SevenNet-0 (machine-learned potential) predicts that tetragonal NdPd2Si2 (neodymium palladium silicide) (I4/mmm) (+0.8% isotropic strain within the (001) plane) has a strain energy of 0.911 meV/atom and a mean biaxial stress (tension positive) of 1.032 GPa.
GW (G₀W₀@PBE) predicts that trigonal ordered In0.5Sc0.5N (P3m1) has a theoretical band gap of 2.12 eV.
DFT-HSE06 predicts that monoclinic ordered Ga0.25Al0.75P0.5As0.5 (Pm) (-1% isotropic strain within the (001) plane) has a theoretical band gap of 2.05 eV.
DFT-PBE gives NbVCSn (Pmm2) (at 10 GPa) a lattice constant a of 2.923 Å, a b-axis length of 3.006 Å, a c-axis length of 7.385 Å, a volumetric mass density of 7.027 g/cm3, an avg. NN distance rNN of 2.149 Å and an average of the 8 shortest interatomic distances from the Nb site of 2.857 Å.
PBE+D2 predicts that In2PI (P-6m2) has a mh* (harmonic average over directions) of 5.072 m0.
DFT-PBE predicts that rhombohedral CuGaO2 (copper gallium oxide) (R3m) has an average volume per atom of 12.6 Å^3/atom. In the lab, CuGaO2 (R-3m) shows a volume of 11.32 Å³/atom (diffraction).
DFT (LDA) gives orthorhombic W2TiVO8 (tungsten titanium vanadium oxide) (Pmmm) (+3% isotropic strain within the (001) plane) (remark: doubtful) a N(E) within ~0.4 eV of EF of 0.675 states/eV per atom.
DFT-PBE gives CaF2 (Fm-3m) (-3% biaxial strain in the (001) plane, other dimensions held) (remark: doubtful: it includes the strain energy of another functional's geometry) a strain energy of 37.69 meV/atom.
DFT-PBEsol predicts that Ge5Si3 (P3m1) (+1.6% uniaxial strain along [1-100]) has an average lateral strain of -0.306 %.
PET-OMat-S (machine-learned potential) predicts that cubic K2AgCoF6 (potassium silver cobalt fluoride) (Fm-3m) (-0.5% isotropic strain within the (001) plane) has an average volume per atom of 15.3 Å^3/atom.
DFT (LDA) predicts that a sheet of FeGaO2Br2 has a formation enthalpy of -1.41 eV atom⁻¹.
WC gives orthorhombic AuIn4 intermetallic (Ccce) (+2% biaxial (010) strain at constant perpendicular cell length) a N(E) within ~0.2 eV of EF of 0.403 states/eV per atom.
PET-OMAD-S (machine-learned potential) predicts that cubic CaO3Zr has an average volume per atom of 13.7 Å^3/atom. In the lab, CaO3Zr (Pm-3m) shows a volume of 12.99 Å³/atom (diffraction).
DFT-PBE gives Co3NiSi4 (R3) (at 3 GPa) a N(E) within ~0.2 eV of EF of 0.386 states/eV per atom.
PBE+U predicts that tetragonal Ba2EuBr6 (barium europium bromide) (P4_2/mnm) has a formation enthalpy of -2.52 eV atom⁻¹.
RPBE predicts that orthorhombic ordered Sn0.25Ge0.25Si0.5O2 (Pmmm) has a formation enthalpy of -1.62 eV atom⁻¹.